| formula | space group | case | functional | volume per atom [Å^3/atom] | measured |
|---|---|---|---|---|---|
| orthorhombic MoO3 | Pbcm | - | HSE06 | 14 | MoO3 (Pnma): volume 12.68 Å³/atom (293 K, diffraction) |
| monoclinic Ga2Al3P5 | C2 | - | PET-OMAD-S (machine-learned potential) | 20 | - |
| orthorhombic CsLi2Sb | Pmmn | - | GGA-PBEsol | 31 | - |
| orthorhombic Cd2SrS3 | Immm | - | PET-MAD-S 1.6 (machine-learned potential) | 23 | - |
| tetragonal Ag4TiTe4 | I-42m | - | optB88-vdW | 30 | - |
| CaMgZnAl | F-43m | - | OFR2 | 21 | - |
| HfSeH2 | Pmn21 | -1% uniaxial strain along [100] | PET-OMAD-S (machine-learned potential) | 11 | - |
| orthorhombic Hf2WPd | Cmmm | - | SOGGA | 18 | - |
| SrAgSi3 | I4mm | - | mBEEF | 20 | - |
| trigonal Cd3Mg5S6Se2 | P3m1 | - | MACE-MPA-0 (machine-learned potential) | 25 | - |
| monoclinic SrCa5S2Se4 | C2/m | - | PET-OMat-S (machine-learned potential) | 26 | - |
| Ruddlesden-Popper Ba2SnO4 | I4/mmm | [001] axis strained uniaxially by +0.5% | r²SCAN | 17 | unstrained Ba2SnO4 (I4/mmm): volume 16.17 Å³/atom (diffraction) |
| orthorhombic HfMoZrCN2 | Cmcm | at p = 16 GPa | GGA-PBEsol | 11 | - |
| β-TeO3 | - | [0001] axis strained uniaxially by -1.6% | r²SCAN | 11 | unstrained TeO3 (R-3c): volume 11.35 Å³/atom (diffraction) |
| tetragonal ZrGe5Ta2C2 | I4/mmm | - | PET-MAD-S 1.6 (machine-learned potential) | 16 | - |
| monoclinic Cd7S4TeSe2 | Cm | - | GGA-PBEsol | 27 | - |